DFT results

As4Mg2SiSn (I-4, no. 82)
functional: r²SCAN+rVV10
mean atomic volume: 25 Å³ per atom

GeS2 (germanium disulfide) (I-42d, no. 122)
functional: r2SCAN meta-GGA
computed smallest valence-to-conduction band separation at the same k-point: 3.14 eV

IrPb (P63/mmc, no. 194)
functional: r2SCAN meta-GGA
mean atomic volume: 21 Å³ per atom
measured: volume = 19.21 Å³/atom (diffraction)

Fe2Si2Zr (I4/mmm, no. 139)
functional: r2SCAN meta-GGA
bulk modulus B: 161 GPa

CsTe3YZn (Cmcm, no. 63)
functional: r²SCAN+rVV10
formation enthalpy: -1.3 eV/atom

GaNi2Tl2 (P-3m1, no. 164)
functional: r2SCAN meta-GGA
formation enthalpy: 0.0 eV/atom

CaO4Rh2 (Pnma, no. 62), (100) surface
functional: r2SCAN meta-GGA
surface energy per unit area: 1.5 J m-2

Hf2(CN2)N2 (Immm), (011) surface
functional: r2SCAN meta-GGA
valence band maximum below the vacuum level: 5.5 eV

Cu3NaPt2 (Cmmm, no. 65)
functional: r2SCAN meta-GGA
volumetric mass density: 10.63 g/cm³
atomisation energy per atom: 4.16 eV/atom
density of states at the Fermi energy: 0.446 per eV per atom

ClCu2HIrLa4Si3 (R3m, no. 160)
functional: GGA-PBEsol
magnetization M: 0.0 Bohr magnetons per atom

As2Hg (P-3m1, no. 164)
functional: r²SCAN+rVV10
magnetization M: 0.0 Bohr magnetons per atom

C2NbTa (P4/nmm, no. 129)
functional: r2SCAN meta-GGA
shear modulus of elasticity: 224 GPa
E-modulus: 547 GPa

Co2MnGe (Cmcm), no spin
functional: r2SCAN meta-GGA
volumetric mass density: 9.34 g/cm³
atomisation energy per atom: 3.83 eV/atom
density of states at the Fermi energy: 1.735 per eV per atom

Li2N9Sc3Zr5 (P2/m, no. 10), (001) surface
functional: r2SCAN meta-GGA
WF: 2.1 eV

NiN2 (nickel pernitride) (Pnnm, no. 58)
functional: r2SCAN meta-GGA
remark: the magnetic order is undecided
maximum local magnetic moment: 0.38 μ_B
μ_0M_s: 0.08 T
Fermi-level spin polarization magnitude: 16 %
energy advantage of parallel spin alignment over the best alternative arrangement: 0.9 meV per magnetic atom

PtTe4 (C2/m, no. 12), (111) surface
functional: r²SCAN+rVV10
surface energy per unit area: 0.3 J m-2

In2Li2Mg5O9 (C2/m, no. 12)
functional: G₀W₀@r²SCAN, before the exciton
computed G0W0 band gap without excitonic effects: 5.64 eV

CsPt2Te3 (Pmmn, no. 59)
functional: r²SCAN+rVV10
mean atomic volume: 31 Å³ per atom

AlCuP2Se6 (R3, no. 146)
functional: the study of doping limits (r²SCAN+rVV10, against HSE06's band edges)
n-type doping limit below the conduction band minimum: 1.39 eV

PtSnZr (F-43m, no. 216)
functional: HSE06 hybrid DFT
computed smallest valence-to-conduction band separation at the same k-point: 2.15 eV
computed E_gap with SO coupling: 1.18 eV

HfMgN6Zr4 (P-3m1, no. 164), (10-14) surface
functional: r2SCAN meta-GGA
WF: 2.2 eV

CoMnO4 (C2/c, no. 15), (001) surface, on: anion
functional: r²SCAN+U
H adsorption energy at an anion site: -2.61 eV

Au5Cu2Ni (P4/mmm, no. 123)
functional: r2SCAN meta-GGA
magnetization M: 0.0 Bohr magnetons per atom

LiNb8O16 (P-1, no. 2)
functional: r²SCANh
volumetric mass density: 5.88 g/cm³
decomposition energy (negative if stable): 56 meV atom⁻¹